Calculated properties

PET-OMat-S (machine-learned potential) gives HfZrO4 (space group I-4m2) a bulk modulus of 179 GPa.

PET-MAD-S 1.6 (machine-learned potential) gives Sn2GeSi (space group P3m1) a bulk modulus of 54 GPa.

SevenNet-l3i5+D3(BJ) (machine-learned potential) predicts that SnSiO3 (space group Cm) has a bulk modulus of 64 GPa.

MACE-MPA-0 (machine-learned potential) predicts that titanium nitride (at the lattice parameters of VN) has a bulk modulus of 507 GPa. When unstrained TiN (Fm-3m) is measured, the bulk modulus is 270 GPa (polycrystal, 298 K).

PET-MAD-S 1.6 (machine-learned potential) predicts that Ag2CuSn (space group P-6m2) has a bulk modulus of 82 GPa.

PBEsol gives B2 HfPt (space group Pm-3m) (remark: doubtful) a bulk modulus of 198 GPa.

SevenNet-l3i5 (machine-learned potential) gives naquite (iron monosilicide) a bulk modulus of 187 GPa. Experiment gives FeSi (P213) a bulk modulus of 176 GPa (B20, single crystal, single-crystal X-ray diffraction).

PBE gives layered hexagonal AlN (space group P63/mmc) a bulk modulus of 200 GPa. Measurements on AlN (P63mc) find a bulk modulus of 200 GPa.

EAM (force field) predicts that Fe2PdPt (space group P3m1) has a bulk modulus of 168 GPa.

PBEsol predicts that chromium nitride (space group I4/mmm) has a bulk modulus of 270 GPa. Experimentally, CrN (Pnma) has a bulk modulus of 243 GPa (zero-pressure modulus from compression).

SevenNet-l3i5 (machine-learned potential) predicts that MgCdZn2Te4 (space group P3m1) has a bulk modulus of 38 GPa.

LDA predicts that germanium monosulfide (space group R3m) has a bulk modulus of 61 GPa. Experimentally, GeS (alpha-SnS type, Pnma) has a bulk modulus of 40.7 GPa.

PBEsol gives Be4SeS3 (space group P-43m) a bulk modulus of 92 GPa.

MACE-MPA-0+D3(BJ) (machine-learned potential) gives Cd5Zn3Se8 (space group Cm) a bulk modulus of 51 GPa.

PBE predicts that PdAuSn8 (space group C222) has a bulk modulus of 54 GPa.

r2SCAN predicts that In2AlP2As (space group I-4m2) has a bulk modulus of 72 GPa.

LDA predicts that WTiSi2 (space group P-6m2) has a bulk modulus of 189 GPa.

MACE-MPA-0+D3(BJ) (machine-learned potential) predicts that SrTi2B2O7 (space group R32) has a bulk modulus of 75 GPa.

PET-MAD-S 1.6 (machine-learned potential) predicts that HfTa4C5 (space group C2/m) has a bulk modulus of 248 GPa.

SevenNet-0 (machine-learned potential) predicts that CuZnO2 (space group P3m1) has a bulk modulus of 123 GPa.

PBE predicts that TaAl (space group P-6m2) has a bulk modulus of 155 GPa.

MACE-MPA-0 (machine-learned potential) predicts that cubic perovskite calcium titanate has a bulk modulus of 180 GPa. When CaTiO3 (GdFeO3-type perovskite, Pnma) is measured, the bulk modulus is 171 GPa (isothermal, from high-pressure compression).

PET-MAD-S 1.6 (machine-learned potential) gives tungsten carbide (space group P63mc) a bulk modulus of 261 GPa. Experimentally, WC (WC type, P-6m2) has a bulk modulus of 384 GPa.

PBEsol+D3 gives B3 zinc oxide a bulk modulus of 131 GPa. Measurements on ZnO (zincite, P63mc) find a bulk modulus of 143.5 GPa (single crystal, 298 K, adiabatic).

PET-OMat-S (machine-learned potential) gives BAlAsSb (space group R3m) a bulk modulus of 76 GPa.

SevenNet-l3i5 (machine-learned potential) gives Pd4GeTi (space group P-6m2) a bulk modulus of 154 GPa.

GFN1-xTB (tight binding) predicts that Ge3Si7 (space group R3m) has a bulk modulus of 81 GPa.

PET-OMAD-S (machine-learned potential) gives InBAl2Sb4 (space group Pmm2) a bulk modulus of 55 GPa.

PET-OMAD-S+D3(BJ) (machine-learned potential) gives W2Mo2Se7Te (space group Pm) a bulk modulus of 72 GPa.

PBEsol gives CuCoAl (space group Pmmm) (at the lattice parameters of CuRhAl) a bulk modulus of 69 GPa.

GFN1-xTB (tight binding) predicts that silicon (space group Ia-3) has a bulk modulus of 72 GPa. When Si (Ia-3) is measured, the bulk modulus is 117 GPa (Si-III (bc8), pressure derivative fixed at 5, compression).

SevenNet-0 (machine-learned potential) gives W8CoPdSi2 (space group P422) a bulk modulus of 262 GPa.